DFT results

compound, space group, case, functional, remark, result, experimental value
Ge2KRu2, Fddd, -, DFT (r2SCAN), -, width of the photon-energy interval showing hyperbolic behaviour 0.07 eV; C* value in CIELAB colour space 5; color coordinate L* 72; a* (CIE 1976 L*a*b*) -3; b* 4; plasma energy (minimum over polarisation directions) 1.49 eV, -
Cl4FIn2Sc, P4/mmm, -, r2SCAN+rVV10, -, formation energy from the elements -2.1 eV per atom, -
Cl6Li2Te, Pnnm, -, r2SCAN+rVV10, -, formation energy from the elements -1.4 eV per atom, -
AuCsO, I4/mmm, -, hybrid DFT (HSE06), -, calculated E_g (direct) 2.50 eV, -
Fe3GeTe2, P63/mmc, -, DFT-PBE, -, maximum local magnetic moment 2.45 μB; saturation magnetization 0.60 T; Fermi-level spin polarization magnitude 30 %; energy of the lowest non-ferromagnetic order relative to the ferromagnetic state 1 meV per magnetic atom, "ordered moment 1.625 μB (for Fe, saturation moment per Fe at 0 K), saturation moment per atom 0.7391 μB (2 K, vibrating-sample magnetometry)"
AsCa2O6Sc, P21/c, -, DFT (r2SCAN), -, electronic dielectric constant 4.01; min. optical phonon freq. (Γ point) 139 1/cm; highest Γ-point phonon frequency including LO–TO splitting 784 1/cm; average frequency of the IR-active modes 251 1/cm, -
H2Pd2RhSc, I-4m2, -, DFT (r2SCAN), -, atomic volume 11 Å³/atom, -
Ba2PdO4, I4/mmm, -, "r2SCAN, for the best-conducting or the mean polarisation", -, photon energy at which the imaginary part of the interband dielectric function reaches 1 (highest-conductivity polarization or polarization average) 0.42 eV, -
CrN3Rb3, C2/m, -, hybrid DFT (HSE06), -, calculated E_g (direct) 1.87 eV, -
InSbTe3, P3m1, -, r2SCAN+rVV10, -, formation energy from the elements -0.3 eV per atom, -
K7PSr2, P-3m1, -, DFT (r2SCAN), -, net spin moment 0.0 μB per atom, -
B2MgNi3, P6222, -, "a learned potential, quasi-harmonic to first order, on a structure that the potential relaxed and DFT didn't", -, thermal expansion coefficient along the c axis at room temperature from a machine-learned potential 8.3 ppm/K, -
GeTeTh, P4/nmm, -, r2SCAN+rVV10, -, theoretical density 8.79 g cm⁻³; cohesive energy E_c 5.42 eV per atom; density of states at the Fermi energy 0.18 per eV per atom, "GeTeTh (tetragonal): density 8.97 g/cm³ (powder, X-ray density)"
Al3Ge2La3Pd, P-62m, -, DFT (r2SCAN), -, calculated energy band gap 0.0 eV, -
La2ZnSnO6, R-3, -, DFT (r2SCAN), -, electron effective mass for density of states calculations 0.56 m_e; minimum directional electron effective mass 0.43 m_e; maximum directional electron effective mass 0.65 m_e; interband spacing to the next-higher band at the electron band edge 0.73 eV; hole density-of-states effective mass 7.31 m_e; m_h* along the lightest direction 1.09 m_e, -
BaLiSb, P63/mmc, -, r2SCAN+rVV10, -, net spin moment 0.0 μB per atom, -
LiAlSe2, I-42d, -, DFT (r2SCAN), -, formation energy from the elements -1.3 eV per atom, -
Cu4KP2, R-3m, -, r2SCAN+rVV10, -, plasma energy (minimum over polarisation directions) 0.18 eV; α_sol (flat surface) 56 %; LSPR quality factor −ε′/ε″ (λ = 633 nm) 0.00; 633 nm reflectivity 33 %, -
NbPbSe2, P63/mmc, -, DFT-PBEsol, -, room-temperature resistivity 37 micro-ohm cm, -
HgPbPd, F-43m, compare: mixture, RPBE, -, V_0 (RPBE) 25.63 Å³/atom; ΔE_f (RPBE) -0.055 eV per atom, -
YMg2ZnN3, P63/mmc, -, DFT (r2SCAN), -, electronic dielectric permittivity ε_el (r2SCAN meta-GGA) 6.36, -
B8NaNb3, P6/mmm, -, DFT (r2SCAN), -, net spin moment 0.0 μB per atom, -
BiRhTe, P213, -, DFT (r2SCAN), without LO-TO splitting, highest optical phonon frequency at Γ 197 1/cm, -
N2NbSc, R-3m, -, DFT (r2SCAN), -, net spin moment 0.0 μB per atom, -